With r²SCAN+rVV10, we obtain for K₂PdTe₂ in Immm, #71 a volume of 31.9 Å³ per atom. Calculations on Hg4CdO5 in C2 with HSE06+D3 yield a calculated least direct gap of 2.42 eV, a density of 10.67 g/cm³ and an energy above competing phases of 12 meV/atom. Calculations on LaAuAl in Imm2, #44 (compare: elements) with RPBE yield a volume in RPBE of 24.49 Å³ per atom and a formation energy in RPBE of -0.759 eV per atom. Calculations on Sb₂As₂Te₃ in R3̄m, #166 with r²SCAN+rVV10 yield a density of 6.62 g/cm³, a cohesive energy of 2.70 eV/atom and a states at Fermi level of 0.157 per eV per atom. Calculations on VClF2 in Cc (transition: Curie) with r²SCAN+U fit to orders, mean field yield a mean-field Curie temperature by the fit to orders of 83 K. With DFT (PBE), we obtain for NaLi4F5 in C2/m a volume of 9.5 Å³ per atom. With r²SCAN+D4, we obtain for copper(II) fluoride in P4₂/n, #86 a largest atomic moment of 0.74 μB, a magnetisation of 0.00 T and a lead of parallel spins over the best other order of -22 meV per magnetic atom. Measurements on CuF2 (P21/c) find an ordered moment of 0.75 μB (for Cu, at 1.9 K, by neutron diffraction, on a powder). Calculations on Li₃Cr₂O₅ in P1, #1 with r²SCAN+U (remark: the magnetic order is undecided) yield a net moment of 0.50 μB per atom.